First-principles data

Cu1 Rb2 S4 V1 (space group No. 70); BLYP; lattice parameter along the a axis 5.561 Å; b 14.064 Å; unit-cell parameter c 24.676 Å; vs experiment: a = 5.448, b = 13.31, c = 23.431 Å (X-ray diffraction, on the paper's own axes)